Computed values

Q: What does PET-MAD give for the antiperovskite CFe3Sn (100) surface?
A: The E_ads(H2, molecular) (MLIP energies and geometries) is -0.52 eV.

Task: estimate the r2SCAN+rVV10 result for GaLiO2 [No. 26].
Answer: me* 0.39 mₑ

Q: What does r2SCAN+rVV10 give for the (110) surface of La2RuTl [P4/mmm]?
A: The γ_surf is 0.82 J/m^2.

Task: estimate the VASP (PBE, initial state) result for the H3C–Si(O)(O)–O–Si(O)–OH dimer under +0.5% strain.
Answer: O 1s core-level shift -0.28 eV and Si 2p binding energy shift of the right atom 0.76 eV

Task: estimate the HSE06 result for CsCuH2S2 [No. 14].
Answer: calculated bandgap 4.05 eV

Task: estimate the PBEsol result for the cation-first junction between AlIn3As4 and underlying AlGa3Sb4 held at +0% strain.
Answer: absolute strain in the barrier layer 2.33 %

Q: What does r2SCAN give for GeMg2Pt2Si [No. 11]?
A: The atomic volume is 16.5 Å³/atom.

Q: What does PBEsol give for MgCdSe2 on In2PAs at +0.5% strain, anion first?
A: The absolute strain in the barrier layer is 0.0485 %.

Task: estimate the r2SCAN result for LuO4Pa [No. 141].
Answer: ε(0) 22.5

Task: estimate the r2SCAN result for K2BiF5 [Cmcm].
Answer: atomic volume 17.8 Å³/atom

Task: estimate the r2SCAN result for cubic perovskite RbHgF3 [Pm-3m].
Answer: atomic volume 18.7 Å³/atom
In the lab, RbHgF3 (Pm-3m) shows a volume of 17.86 Å³/atom (diffraction).

Task: estimate the PBEsol result for Ir3Se6Te2 [No. 148].
Answer: formation enthalpy -0.28 eV per atom

Task: estimate the VASP (PBEsol) result for B-doped Si (1×10¹⁵ cm⁻³) at +0.5% strain (remark: the next with an even envelope).
Answer: energy splitting to the next level 25.5 meV

Q: What does PBE give for the (211) surface of CsCl-type RuSi [Pm-3m]?
A: The workfunction is 4.58 eV.

Q: What does PBE give for AlIr3La2 [No. 166]?
A: The ρ_calc is 12.56 g cm⁻³, the cohesive energy Ec is 6.44 eV per atom and the D(EF) is 0.40 per eV per atom.

Q: What does VASP (PBEsol) give for GaAs with 4×10¹³ cm⁻³ Ge at +0.15% strain?
A: The binding energy Eb is 27.1 meV and the r_rms is 3.94 nm.

Q: What does r2SCAN+rVV10 give for Li4S4Ti [No. 82]?
A: The ρ_calc is 1.90 g cm⁻³, the energy relative to competing phases is 99 meV/atom and the cohesive energy Ec is 4.08 eV per atom.

Task: estimate the BEEF-vdW result for AsLi2Pt [No. 216] (compare: mixture).
Answer: DFT formation energy E_form (BEEF-vdW) -0.608 eV per atom, BEEF-vdW ensemble standard deviation of the formation energy 0.114 eV per atom, uncertainty in the energy above the competing-phase mixture 51 meV/atom and share of ensemble functionals that energetically favor it over the mixture of competing phases 13 %

Q: What does r2SCAN give for Cd2Cl2Cs3F5 [No. 139]?
A: The magnetization M is 0.00 μB per atom.

Task: estimate the r2SCAN+rVV10 result for BrCY [No. 12].
Answer: atomic volume 21.4 Å³/atom

Q: What does DD-r2SCANH with spin-orbit coupling give for Na2BaMgV2O8 [P-3m1]?
A: The excess of the smallest direct bandgap over the fundamental bandgap at the DD-r2SCANH level is 0.02 eV.

Q: What does HSE (25% exact exchange in Si, 33% in Ge) give for Si:Ga ([Ga] = 10^20 cm⁻³) grown at 1200 °C?
A: The acceptor binding energy is 0.0513 eV.

Task: estimate the r2SCAN+rVV10 result for the (001) surface of BiTh2N2 [I4/mmm].
Answer: γ_surf 1.15 J/m^2

Q: What does HSE06 give for ⅔ F + ⅓ H on Si(111)?
A: The ionisation energy is 6.39 eV and the electron affinity is 5.26 eV.

Task: estimate the PBEsol result for YPd2Sb [Fm-3m] (compare: mixture).
Answer: PBEsol equilibrium volume 18.90 Å³/atom and E_f (PBEsol) -0.877 eV per atom

Task: estimate the r2SCAN result for FeH6KNa3 [No. 166].
Answer: calculated lowest direct bandgap 1.38 eV

Task: estimate the PBEsol result for Ag2ZrCl6 [P-31m].
Answer: atomic volume 23.4 Å³/atom

Task: estimate the r2SCAN result for MgZnO2 [P3m1].
Answer: K0 137 GPa

Task: estimate the r2SCAN+rVV10 result for LuAsSe [P4/nmm].
Answer: atomic volume 20.8 Å³/atom

Q: What does r2SCAN+rVV10 give for As4BaCe2Na2 [No. 166]?
A: The calculated bandgap is 0.76 eV.

Q: What does PBE give for the NiTh (001) surface [No. 141] (no spin)?
A: The workfunction is 2.84 eV.

Task: estimate the r2SCAN+rVV10 result for NbS4Ti [No. 12].
Answer: magnetization M 0.00 μB per atom